DFT results

Ti₅CN₄ in No. 166, O_N (site 2 of 2), with 25% oxygen by r2SCAN => DOS near EF (about ±0.4 eV) 0.441 states/eV per atom
CdHgZnTe₃ (010) surface in No. 44, slab thickness = 4.6 Å by HSE06@PBE => VBM depth below vacuum 5.67 eV
PbSb₂Te₄, In_Pb in a sheet, 1 of 4 replaced by MS2 => work function φ 4.77 eV
KAuF₄ in No. 140, O_F, 1 of 16 replaced by revPBE => total spin magnetic moment of the cell 1 Bohr magnetons, highest spin moment of any atom 0.813 Bohr magnetons
HfSSe in P3m1, sheet, 2 layers by PBE+D3(BJ) => calculated band-gap energy 0.64 eV
rhombohedral Ba₂BiTaO₆, neutral Va_Ta, relative to the pure elements, supercell of 40 atoms by PBE (remark: doubtful) => formation enthalpy 11.27 eV
In₄PNAs₂ in No. 6 by PET-OMAD-S (machine-learned potential) => excess enthalpy over a mechanical mixture of R3m In₂PAs and R3m In₂NAs 17.67 meV per atom
HfZrTaSe6, neutral Se vacancy (next to 2 Ta and 1 Zr) in a sheet, 27-atom cell by PBEsol => work function φ 4.93 eV
ordered WS₀.₅Se₁.₅ in No. 12 by GLLB-SC => mh* (harmonic average over directions) 0.872 m0
ScInAlN₃ (010) surface in No. 44, slab thickness = 8.9 Å by PBE => VBM depth below vacuum 4.31 eV
W2MoCrN4 in P-3m1, O substituting for N (next to 3 Cr and 3 W), 6.25% O by PBEsol (remark: doubtful) => a 2.823 Å, c 11.08 Å, average distance from the dopant site to its 6 nearest neighbors 2.191 Å, atomic volume change ΔΩ/Ω0 0.484 %
PtS₂ in No. 164, 2D form, 1-layer slab by optB88-vdW => EA 4.54 eV
ScZn₂Te₃H (112̄0) surface in No. 187, slab thickness = 7.8 Å by PBEsol => surface energy γ 0.21 J/m^2
TaNb₂N₃ in No. 187, neutral Va_Nb, 24-atom simulation cell by PBE => DOS near EF (about ±0.4 eV) 0.298 states/eV per atom
tetragonal LaC₂ (110) surface in No. 139, slab thickness = 13.8 Å by PBEsol => surface energy γ 0.64 J/m^2
ZrSnTe in No. 129 by PBE => DOS near EF (about ±0.4 eV) 0.283 states/eV per atom
ordered NiGe₀.₅Si₀.₅ (010) surface in No. 11, slab thickness = 6.8 Å by PBE => surface energy γ 1.57 J/m^2
Zn₃Cd₂S₄Te in No. 44 by Stillinger-Weber (force field) => average volume per atom 23.4 Å³ per atom
zinc-blende GaP (110) surface, slab thickness = 17.3 Å by MS2 (remark: doubtful: it includes the strain energy of another functional's geometry) => surface energy γ 0.89 J/m^2 [measured: surface energy = 1.9 J/m² (zinc-blende, (110) face)]
SnS₂ in No. 141, Br_S, 1 of 16 replaced by PBE => a 7.502 Å, c 10.62 Å, average distance from the dopant site to its 3 nearest neighbors 2.925 Å, atomic volume change ΔΩ/Ω0 1.864 %
InGaS₃ (010) surface in No. 8, slab thickness = 3.8 Å by HSE06@PBE => calculated band-gap energy 2.22 eV [measured: bulk InGaS3 (P61): band gap = 2.73 eV (imaging spectroscopic ellipsometry)]
4H-SiC in P63mc, neutral C-on-Si antisite (site 2 of 2), under -0.75% of biaxial strain in the (0001) plane, 32-atom cell, C-rich by PBEsol (remark: doubtful: it includes the strain energy of another functional's geometry) => formation enthalpy 3.37 eV
TiO₂ (010) surface in No. 62, slab thickness = 9.4 Å by PBE => VBM depth below vacuum 7.34 eV [measured: TiO2 (anatase, I41/amd): ionisation energy = 7.3 eV (valence band maximum relative to vacuum)]
fluorite-type CoSi2 in Fm-3m, (311) surface, 9.6 Å film by PBEsol => surface energy γ 2.35 J/m^2
Ta2NbTe6 in C2/m, (010) surface, 5.4 Å film by r2SCAN (remark: doubtful: it includes the strain energy of another functional's geometry) => surface energy γ 0.45 J/m^2
rhombohedral BiI3 in R-3, sheet, 2 layers by PBE+D3(BJ) => mean distance to the closest neighbouring atom 3.094 Å, height difference Δz between the highest and lowest atoms 10.56 Å, average spacing between neighboring layers 6.917 Å
ordered Sn₀.₁₂₅Ge₀.₁₂₅Si₀.₇₅ in No. 111, neutral Sn_Ge, 32-atom simulation cell by HSE06 => calculated max. energy gap near EF 0.664 eV, calculated occupied-unoccupied gap 0.664 eV
Hf₂SSe₂Te in No. 156, neutral Teᵢ, 24-atom simulation cell by PBE+D3(BJ) (remark: doubtful) => DOS near EF (about ±0.4 eV) 0.163 states/eV per atom
IrCoNiSi₆ (100) surface in No. 107, slab thickness = 3.8 Å by PBEsol => work function φ 4.66 eV
Nowotny–Juza LiZnN, neutral Va_N, relative to the pure elements, supercell of 48 atoms by MACE-MPA-0 (machine-learned potential) => formation enthalpy 1.99 eV
NiCu2Al in R-3m, (11-20) surface, 3.9 Å film by PBEsol => work function φ 4.58 eV
CrTi₂ZrN₄ in No. 1 by PBEsol => a 3.038 Å, b-axis length 5.147 Å, c 5.281 Å